We ran HISS on chalcopyrite silver aluminium selenide and found that its computed largest spacing between adjacent energy levels near the Fermi level is 2.777 eV and its computed HOMO-LUMO gap is 2.777 eV. Measurements on it find a band gap of 2.7 eV (powder, diffuse reflectance).

We ran HSE on Si substituting for As in InAl2P2As (space group P63mc) (1 in 8) (remark: doubtful) and found that its computed largest spacing between adjacent energy levels near the Fermi level is 0.993 eV, its M_tot per cell is 0.000 μ_B and its maximum spin magnetic moment on a single atom is 0.000 μ_B.

We ran GGA-PBEsol on tetragonal Bi1 Cd7 Se8 (space group #115) (distant pair) and found that its computed largest spacing between adjacent energy levels near the Fermi level is 0.789 eV and its computed HOMO-LUMO gap is 0.000 eV.

When orthorhombic ordered Cd0.5Hg0.25Zn0.25Te (space group #25) is calculated with GGA-PBEsol, the computed largest spacing between adjacent energy levels near the Fermi level is 0.306 eV and the computed HOMO-LUMO gap is 0.306 eV.

When chalcopyrite silver aluminium sulfide (space group #122) is calculated with HSE, the computed largest spacing between adjacent energy levels near the Fermi level is 3.141 eV and the computed HOMO-LUMO gap is 3.141 eV. In experiments on it, the band gap is 3.19 eV (single crystal, 300 K, thermoreflectance).

When Zn3In2Se6 (space group R3) is calculated with r²SCAN, the computed largest spacing between adjacent energy levels near the Fermi level is 1.385 eV and the computed HOMO-LUMO gap is 1.385 eV.

When a neutral In antisite on the Te site (site 3 of 5) in a sheet of In1 Sb5 Se4 Te5 (cell size N_atoms = 30) is calculated with HSE, the computed largest spacing between adjacent energy levels near the Fermi level is 0.332 eV and the computed HOMO-LUMO gap is 0.000 eV.

When Ti on the As site in cubic As1 Br6 Fr2 Na1 (space group #225) (substitution level 1/4) is calculated with HSE (remark: doubtful: the cells may be in different spin or electronic states, so their differences needn't come from the stated change), the computed largest spacing between adjacent energy levels near the Fermi level is 2.820 eV and the computed HOMO-LUMO gap is 2.820 eV.

When B substituting for Se (3-fold site) in Mo3Se4 (space group R-3) (1 in 16) is calculated with HSE (remark: doubtful: the result may have an error that comes from the set-up or the analysis), the computed largest spacing between adjacent energy levels near the Fermi level is 0.353 eV. Measurements on undoped Mo3Se4 (Chevrel phase, R-3) find a band gap of 0 eV (a metal, no gap).

We ran HSE on In6NP4As (space group R3) and found that its computed largest spacing between adjacent energy levels near the Fermi level is 0.471 eV and its computed HOMO-LUMO gap is 0.471 eV.

We ran HSE on rhombohedral BaZrO3 (BZO) (space group #167) and found that its computed largest spacing between adjacent energy levels near the Fermi level is 4.724 eV and its computed HOMO-LUMO gap is 4.724 eV. Experiment gives BaZrO3 (perovskite, Pm-3m) a band gap of 5.0 eV (powder, optical spectroscopy).

We ran GGA-PBEsol on Pb on the Cu site in wurtzite-stannite CZGS (substitution level 1/8) and found that its computed largest spacing between adjacent energy levels near the Fermi level is 0.399 eV and its computed HOMO-LUMO gap is 0.000 eV. As measured, undoped Cu2ZnGeS4 (orthorhombic, Pmn21) has a band gap of 2.04 eV.

When Ir substituting for Rh in Sr3YRhO6 (space group R-3c) (1 in 4) is calculated with HSE, the computed largest spacing between adjacent energy levels near the Fermi level is 3.757 eV and the computed HOMO-LUMO gap is 3.757 eV.

We ran PBEsol0 on rhombohedral ordered Mg0.5Zn0.5Se0.5Te0.5 (space group #160) and found that its computed largest spacing between adjacent energy levels near the Fermi level is 2.113 eV and its computed HOMO-LUMO gap is 2.113 eV.

We ran HSE12 on Zn substituting for Hg in Hg2As3Br (space group C2/c) (1 in 12) and found that its computed largest spacing between adjacent energy levels near the Fermi level is 1.666 eV and its computed HOMO-LUMO gap is 1.666 eV.

When a neutral Pb vacancy (next to 5 S) in monoclinic Pb6 S4 Se1 Te1 (space group #8) (cell size N_atoms = 36) is calculated with rVV10, the computed largest spacing between adjacent energy levels near the Fermi level is 0.754 eV and the computed HOMO-LUMO gap is 0.000 eV.

When P on the Si site (site 2 of 3) in rhombohedral ordered Ge1.5Si1.5C4 (space group #160) (8.33% P substitution) is calculated with HSE, the computed largest spacing between adjacent energy levels near the Fermi level is 1.188 eV and the computed HOMO-LUMO gap is 0.000 eV.

We ran r2SCAN+rVV10 on stannite CZTSe and found that its computed largest spacing between adjacent energy levels near the Fermi level is 0.264 eV and its computed HOMO-LUMO gap is 0.000 eV. In experiments on Cu2ZnSnSe4 (tetragonal, I-4), the band gap is 1.0 eV.

We ran HSE on monoclinic ZrGeO4 (zirconium germanate) (space group #15) and found that its computed largest spacing between adjacent energy levels near the Fermi level is 5.769 eV and its computed HOMO-LUMO gap is 5.769 eV.

We ran DD-RSH-CAM on Au on the Ti site in monoclinic TiS3 (titanium trisulfide) (space group #11) (substitution level 1/8) and found that its computed largest spacing between adjacent energy levels near the Fermi level is 0.662 eV, its computed HOMO-LUMO gap is 0.518 eV, its M_tot per cell is 1 μ_B and its maximum spin magnetic moment on a single atom is 0.260 μ_B. In experiments on undoped TiS3 (P21/m), the band gap is 1.0 eV.

When Fr3K2AgSb2 (space group R-3m) is calculated with HSE, the computed largest spacing between adjacent energy levels near the Fermi level is 1.276 eV and the computed HOMO-LUMO gap is 1.276 eV.

We ran r2SCAN+rVV10 on a neutral Al self-interstitial in tetragonal Al1 As1 In2 Sb2 (space group #119) (cell size N_atoms = 30) and found that its computed largest spacing between adjacent energy levels near the Fermi level is 0.327 eV and its computed HOMO-LUMO gap is 0.000 eV.

We ran HSE on a neutral Sb antisite on the P site (site 3 of 4) in monoclinic Ga7 P4 Sb3 (space group #8) (cell size N_atoms = 42) and found that its computed largest spacing between adjacent energy levels near the Fermi level is 0.208 eV and its computed HOMO-LUMO gap is 0.208 eV.

We ran PBEsol0 on a neutral Hg interstitial in CdHg2S2Se (space group C2) (24-atom cell) and found that its computed largest spacing between adjacent energy levels near the Fermi level is 1.553 eV and its computed HOMO-LUMO gap is 1.553 eV.

We ran HSE on Br on the Te site in monoclinic Cu1 In1 S1 Te1 (space group #9) (substitution level 1/8) and found that its computed largest spacing between adjacent energy levels near the Fermi level is 0.757 eV and its computed HOMO-LUMO gap is 0.000 eV.

We ran HSE on a neutral Y vacancy (6-fold site) in Y2SSe2 (space group Cmcm) (30-atom cell) (remark: doubtful: the cell, or its vacuum, may be too small for this result) and found that its computed largest spacing between adjacent energy levels near the Fermi level is 0.532 eV.

We ran r²SCAN on a neutral H interstitial defect in triclinic ordered GaP0.5Sb0.5 (space group #1) (cell size N_atoms = 32) and found that its computed largest spacing between adjacent energy levels near the Fermi level is 0.624 eV and its computed HOMO-LUMO gap is 0.000 eV.

When tetragonal Be1 Cd1 Hg6 Se8 (space group #111) is calculated with SCAN0, the computed largest spacing between adjacent energy levels near the Fermi level is 1.261 eV and the computed HOMO-LUMO gap is 1.261 eV.

When a neutral Zn antisite on the Mg site (site 2 of 2) in orthorhombic ordered Mg0.5Zn0.5O (space group #65) (cell size N_atoms = 24) is calculated with LC-ωPBE, the computed largest spacing between adjacent energy levels near the Fermi level is 8.882 eV and the computed HOMO-LUMO gap is 8.882 eV. In experiments on Mg0.5Zn0.5O (alloy), the band gap is 4.5 eV (film).

When trigonal Hf2 Se10 Sn2 Zr1 (space group #164) is calculated with r2SCAN0, the computed largest spacing between adjacent energy levels near the Fermi level is 2.000 eV and the computed HOMO-LUMO gap is 2.000 eV.

We ran TM on MgGeNb2O8 (space group Cm) and found that its computed largest spacing between adjacent energy levels near the Fermi level is 3.299 eV and its computed HOMO-LUMO gap is 3.299 eV.

We ran HSE on As on the Te site in tetragonal K1 Te2 Tl1 (space group #140) (substitution level 1/16) and found that its computed largest spacing between adjacent energy levels near the Fermi level is 0.862 eV, its computed HOMO-LUMO gap is 0.862 eV, its M_tot per cell is 1 μ_B and its maximum spin magnetic moment on a single atom is 0.393 μ_B.